DFT results

tetragonal AlCuCr in P4/nmm, tetragonal by DFT (r2SCAN) → unit-cell edge length a 2.944 Å, unit-cell edge length c 8.504 Å
trigonal Ni4Pt3Ge4 in P3m1, trigonal by DFT (r2SCAN) → unit-cell edge length a 3.956 Å, unit-cell edge length c 11.48 Å
Cu3SbS4 in Pmn21 by DFT (r2SCAN) → unit-cell edge length a 7.552 Å, lattice constant b 6.543 Å, unit-cell edge length c 6.266 Å
monoclinic Mo7TaN8 in Cm, monoclinic, O-for-N substitution (O_{N}) (site 5 of 6), 1 in 16 by DFT (r2SCAN) → unit-cell edge length a 10.04 Å, lattice constant b 5.738 Å, unit-cell edge length c 5.658 Å, mean distance between the dopant and its 6 nearest neighbours 2.245 Å, ΔV_atom/V_atom 0.106 %
trigonal Mo3TiS7Te in P3m1, trigonal by rVV10 → unit-cell edge length a 3.265 Å, unit-cell edge length c 25.46 Å
tetragonal Cu2BeBr4 in I-42m, tetragonal, Se-for-Br substitution (Se_{Br}), 1 in 20 by DFT (r2SCAN) → unit-cell edge length a 5.680 Å, unit-cell edge length c 10.36 Å, mean distance between the dopant and its 3 nearest neighbours 2.234 Å, ΔV_atom/V_atom 0.200 %
MnFe3Ni3 in R3m, Co substituting for Ni (site 1 of 3), 8.33% Co by DFT (PBEsol) (remark: doubtful) → unit-cell edge length a 2.442 Å, unit-cell edge length c 42.19 Å, mean distance between the dopant and its 12 nearest neighbours 2.448 Å, ΔV_atom/V_atom -0.098 %
monoclinic Ti3Cs4S14 in C2/c, monoclinic by DFT (r2SCAN) → unit-cell edge length a 21.59 Å, lattice constant b 8.531 Å, unit-cell edge length c 13.99 Å, conventional unit cell angle β 114.2 degrees [experiment: a = 21.329, b = 8.415, c = 13.678 Å (153 K, on the paper's own axes)]